Computed values

[DFT-PBEsol] rock-salt InP (No. 225): volume per atom = 20.2 Å³ per atom; vs expt.: InP (F-43m): volume 25.03 Å³/atom (diffraction)
[PET-MAD-S 1.6 (machine-learned potential)] Li12Au4SO11 (No. 38), +0.75% uniaxial strain along [010]: volume per atom = 11.2 Å³ per atom
[DFT-PBEsol] In3GaAl2N6 (No. 156): volume per atom = 13.1 Å³ per atom
[PET-OMat-S (machine-learned potential)] SrCaMg4 (P63mc), -1.5% biaxial strain in the (0001) plane: volume per atom = 29.0 Å³ per atom
[DFT-PBE] cubic CsSnBr3: volume per atom = 40.8 Å³ per atom
[CHGNet 0.3.0 (machine-learned potential)] scheelite HfGeO4: volume per atom = 10.6 Å³ per atom; vs expt.: volume 10.34 Å³/atom (diffraction)
[DFT-PBEsol] high-temperature LaIr2Si2, +1% uniaxial strain along [001]: volume per atom = 17.3 Å³ per atom; vs expt.: unstrained LaIr2Si2 (I4/mmm): volume 17.18 Å³/atom (diffraction)
[PET-OMat-S (machine-learned potential)] Pd9In2Sn (P-3m1): volume per atom = 16.5 Å³ per atom
[PET-OMat-S (machine-learned potential)] ordered InP0.5As0.5 (No. 156): volume per atom = 28.0 Å³ per atom
[PET-MAD-S 1.6+D3(BJ) (machine-learned potential)] ordered Zr0.5Ti0.5O2 (No. 88): volume per atom = 10.6 Å³ per atom
[DFT-PBE] Ba3HfSn2O9 (No. 123): volume per atom = 14.7 Å³ per atom
[PET-OMat-S (machine-learned potential)] CuZr (No. 166): volume per atom = 18.2 Å³ per atom